Computed values

At the DFT-LDA level, GaMnV (No. 107) shows a volume of 12 Å³/atom. According to DFT (PBEsol), CuCsGe₂ (No. 131) (remark: doubtful: it relaxed to a cell whose proportions differ from the given one's by over 8%) has a volume of 47 Å³/atom. According to r2SCAN meta-GGA, BiSnLi (No. 166) has a volume of 28 Å³/atom. At the vdW-DF-C09 level, SnInBaH (No. 156) shows a volume of 26 Å³/atom. At the r²SCAN+rVV10 level, SnC₂N₂Te₂ (No. 2) shows a volume of 24 Å³/atom. At the DFT (PBEsol) level, Zn₄Ag₃Co (No. 123) shows a volume of 14 Å³/atom. At the optPBE-vdW level, Zn₂PtPdIr₂Ca₄ (No. 8) shows a volume of 21 Å³/atom. According to HSE06 hybrid DFT, niobium(II) sulfide (NbS) (No. 8) has a volume of 16 Å³/atom. Experimentally, NbS (P-6m2) has a volume of 15.55 Å³/atom (diffraction). According to GFN1-xTB (tight binding), ordered Ge₀.₅Si₀.₅C (No. 187) (-1% uniaxial strain parallel to [112̄0]) has a volume of 18 Å³/atom. At the PET-OMat-S (machine-learned potential) level, BaSr2S3 (P-3m1) shows a volume of 30 Å³/atom. At the PET-MAD-S 1.6 (machine-learned potential) level, Au₃Nb (No. 123) shows a volume of 18 Å³/atom. According to r2SCAN meta-GGA, TaSi3Ge4 (Pm) has a volume of 23 Å³/atom.